DFT results

tetragonal In8RuZr2 [P4/mmm] by r²SCAN → net spin moment 0.00 Bohr magnetons per atom
rhombohedral MnHg4Se5 [R3m] by r2SCAN+rVV10 → cell volume per atom 28.1 Å³/atom
hexagonal SnRhTm [P-62m] by GGA-PBE → cell volume per atom 20.7 Å³/atom [measured: volume = 20.17 Å³/atom (diffraction)]
triclinic Cu2HgC4N4 [P1] by r2SCAN+rVV10 → E_form 0.49 eV/atom